Computed values

Task: estimate the SCAN result for Cu2InGaTe4 in I-42m.
Answer: average volume per atom 28 Å³/atom

Task: estimate the PET-OMat-S (machine-learned potential) result for tetragonal CoInSc$_2$ in P4/mmm.
Answer: C$_{44}$ 52.49 GPa, ν (Hill average) 0.276, isotropic aggregate V$_P$ 5.012 km/s, polycrystalline transverse sound velocity 2.789 km/s and elastic Debye temperature θ$_D$ 347.2 K

Q: What does optB88-vdW+U+SOC give for ZnAuNd₂Si₂ in P6̄m2 (at 4 gigapascals)?
A: The magnetic moment is 1.1 Bohr magnetons per atom.

Task: estimate the DFT-LDA result for orthorhombic silicon(II) chloride in Pnma.
Answer: average volume per atom 25 Å³/atom
In experiments on SiCl2 (C2/c), the volume is 30.35 Å³/atom (293 K, diffraction).

Q: What does MACE-MPA-0 (machine-learned potential) give for orthorhombic MoPd in Pmma (remark: without LO-TO splitting)?
A: The top zone-centre optical mode is 196 cm⁻¹.

Q: What does GGA-PBEsol give for In5N3As2 in R3m?
A: The average volume per atom is 20 Å³/atom.

Q: What does SevenNet-0 (machine-learned potential) give for TaNbRu3Co3 in P4mm?
A: The Hill-averaged shear modulus G$_H$ is 44.20 GPa, the VRH-averaged elastic modulus E is 124.5 GPa, the C$_{11}$ is 262.7 GPa, the C$_{12}$ is 199.1 GPa, the C$_{13}$ is 209.1 GPa and the C$_{33}$ is 288.5 GPa.

Q: What does r2SCAN meta-GGA give for CaIrGaZn in R3m?
A: The bulk resistivity at room temperature is 30 micro-ohm cm.

Task: estimate the r2SCAN meta-GGA result for cubic AuBa$_2$Sb in Fm-3m (remark: without LO-TO splitting).
Answer: top zone-centre optical mode 98 cm⁻¹

Q: What does PBEsol+SOC give for cubic AlAu$_2$Mg in Fm-3m?
A: The DOS within ~0.2 eV of E$_F$ is 0.268 states/eV per atom and the mean magnitude of the group velocity on the Fermi surface is 12.62 10⁵ m/s.

Task: estimate the HSE06 hybrid DFT result for tetragonal Cl$_4$CsF$_2$KMn in I-4m2.
Answer: ΔE$_f$ -1.9 eV per atom

Q: What does rVV10 give for monoclinic PtS$_4$Zr in Cm?
A: The calculated band gap is 0.0 eV.

Task: estimate the GGA-PBEsol result for rhombohedral Al$_3$PdZr$_2$ in R-3m.
Answer: C$_{33}$ 245.4 GPa, C$_{44}$ 69.34 GPa, ν (Hill average) 0.259, isotropic aggregate V$_P$ 6.288 km/s, polycrystalline transverse sound velocity 3.588 km/s and elastic Debye temperature θ$_D$ 461.4 K

Q: What does r2SCAN meta-GGA give for trigonal Be$_2$CdTe$_6$Zn$_3$ in P3m1?
A: The D$_{calc}$ is 5.469 g/cm3, the average nearest-neighbor distance is 2.572 Å, the a-axis lattice constant is 4.261 Å, the c-axis lattice parameter is 21.09 Å and the mean distance d$_{avg}$ of the 4 nearest atoms from the Be site is 2.537 Å.

Q: What does HSE06 hybrid DFT give for orthorhombic B$_2$Cr$_3$V in Fmm2 (uniaxial strain ∥ [001]: +1.6%)?
A: The DOS within ~0.2 eV of E$_F$ is 0.518 states/eV per atom, the strain energy is 3.456 meV per atom and the σ$_{uniaxial}$ (tensile > 0) is 4.326 GPa.

Q: What does HSE06 hybrid DFT give for tetragonal AsBaGeRh$_2$ in I4mm?
A: The ΔE$_f$ is -1.0 eV per atom.

Task: estimate the BLYP result for tetragonal Li$_2$MnSe$_4$Sn in I-4 (+3% (001) biaxial strain, out-of-plane dimension fixed).
Answer: largest atomic spin magnetic moment 4.225 μ_B

Task: estimate the r2SCANh result for rhombohedral ScSe$_3$Si in R-3.
Answer: calculated band gap 2.1 eV

Task: estimate the MACE-MPA-0 (machine-learned potential) result for Heusler Pd$_2$SnTi.
Answer: average volume per atom 17 Å³/atom

Task: estimate the GGA-PBEsol result for tetragonal PdRhSc$_2$ in P4/mmm.
Answer: ΔE$_f$ -0.9 eV per atom

Q: What does HSE06 hybrid DFT give for GaN in P42/mnm (remark: doubtful: it includes the strain energy of another functional's geometry)?
A: The relative energy vs. the wurtzite polymorph is 52.01 meV per atom.

Q: What does GGA-PBEsol give for cubic rhenium(VI) oxide (pressure: 12 GPa)?
A: The lowest q = 0 optical phonon frequency ν$_{opt}$ (minus sign if imaginary) is 368.5 cm⁻¹.

Task: estimate the vdW-DF-cx result for Ag4Br3I in Pm-3m.
Answer: ΔE$_f$ -0.5 eV per atom

Task: estimate the r2SCAN+rVV10 result for GaSbNAs in Pmn21.
Answer: average volume per atom 19 Å³/atom

Task: estimate the CHGNet 0.3.0 (machine-learned potential) result for VPbO2 in R-3m (+2% uniaxial strain along [1-100]).
Answer: strain energy -0.212 meV per atom and σ$_{uniaxial}$ (tensile > 0) 0.602 GPa

Task: estimate the HSE06 hybrid DFT result for Ag2SnSe2Te in Cmc21.
Answer: calculated band gap 0.8 eV

Q: What does PET-OMat-S (machine-learned potential) give for rhombohedral GeLiPSe in R3m?
A: The bulk modulus K is 38 GPa.

Q: What does r2SCAN meta-GGA give for TaO in R-3m?
A: The D$_{calc}$ is 14.89 g/cm3, the average nearest-neighbor distance is 2.286 Å, the a-axis lattice constant is 2.802 Å, the c-axis lattice parameter is 9.690 Å and the mean distance d$_{avg}$ of the 6 nearest atoms from the Ta site is 2.286 Å.

Task: estimate the r2SCAN meta-GGA result for L12 Al$_3$Y.
Answer: bulk resistivity at room temperature 8 micro-ohm cm

Q: What does r2SCAN meta-GGA give for orthorhombic GeMg$_2$Mn$_2$Si in Imma (remark: not the ground state)?
A: The ΔE$_f$ is -0.2 eV per atom.

Q: What does DFT-LDA give for AgAlO2 in P63/mmc (+3% uniaxial strain along [0001])?
A: The average volume per atom is 11 Å³/atom.
When unstrained AgAlO2 (P63/mmc) is measured, the volume is 11.09 Å³/atom (diffraction).

Q: What does GGA-PBEsol give for Na2SrSbF in P4/mmm (remark: doubtful: two programs disagree under PBEsol)?
A: The hole conductivity effective mass (directional harmonic mean) is 0.264 mₑ.